First-principles data

Mg3Sc2Si3O12 [Pnma] was studied in an optimally tuned hybrid, where its calculated band gap E_g equals 8.42 eV.
AsB3O6 [Pnn2] was studied in HSE06, where its calculated band gap E_g equals 5.79 eV.
magnesium indium sulfide [P3m1] was studied in r2SCAN, where its calculated band gap E_g equals 0.09 eV.
FeMnSi [Pnma] (no spin) was studied in r2SCAN, where its calculated band gap E_g equals 0.00 eV.
Cs2I4Sn [Cmce] was studied in HSE06, where its calculated band gap E_g equals 1.33 eV.
lutetium borate [Cm] was studied in r2SCAN, where its calculated band gap E_g equals 5.92 eV.
Nd2(O2)3 [P6/m] was studied in r2SCAN (remark: 4f levels left out), where its calculated band gap E_g equals 3.33 eV.
BaO6SrTc2 [P6_3/mmc] was studied in HSE06, where its calculated band gap E_g equals 2.80 eV.
Lu2Zn17 [R-3m] was studied in r2SCAN, where its calculated band gap E_g equals 0.00 eV.
Within r2SCAN, BaSn [Cmcm] is found to have a calculated band gap E_g of 0.00 eV.
Within r2SCAN+U, Fe2LiO3 [Cc] is found to have a calculated band gap E_g of 1.68 eV.
Au3Bi2Na2Rb [R-3m] was studied in HSEsol, where its calculated band gap E_g equals 0.25 eV.
In2PdS4 [I4/m] (start: r²SCAN) was studied in GW (G₀W₀@r2SCAN), where its calculated band gap E_g equals 2.97 eV.
Within r2SCAN, lanthanum pentaphosphide [P2_1/m] is found to have a calculated band gap E_g of 0.11 eV.
Within r2SCAN, CuNi2Zn [Fm-3m] is found to have a calculated band gap E_g of 0.00 eV.
Within HSEsol, As2K2Pd [Cmcm] is found to have a calculated band gap E_g of 1.57 eV.
Within r2SCAN, Fe5Li3S8 [P-4] is found to have a calculated band gap E_g of 0.10 eV.
Br6Cs2CuLa [Fm-3m] was studied in HSE06, where its calculated band gap E_g equals 4.13 eV.
Within r2SCAN, monocalcium aluminate [P2_1/m] is found to have a calculated band gap E_g of 5.32 eV.
In the lab, PdSe2 (Pbca) shows a band gap of 0.4 eV (powder, resistivity). palladium diselenide [C2/c] was studied in HSE06, where its calculated band gap E_g equals 0.47 eV.
BCuS3Zn [C222_1] was studied in HSEsol, where its calculated band gap E_g equals 2.85 eV.
Experiment gives Ca2MgSi2O7 (P-421m) an optical gap of 7.0 eV (roughly, between 10 K and room temperature, from the excitation spectra of Eu²⁺). Within DD-r2SCANH, dicalcium magnesium disilicate [P2_1/c] is found to have a calculated band gap E_g of 8.53 eV.
Within r2SCAN, CMoTa [Pca2_1] is found to have a calculated band gap E_g of 0.00 eV.
Within HSE06, CaN2Ti [P4/nmm] is found to have a calculated band gap E_g of 1.98 eV.